How well do first-principles methods describe Dy3Si3O10F (P21/c)?

### Volume
| source | value | notes |
|---|---|---|
| r2SCAN | 12.34 Å³/atom | calculated |
| expt. | 12.44 Å³/atom | diffraction |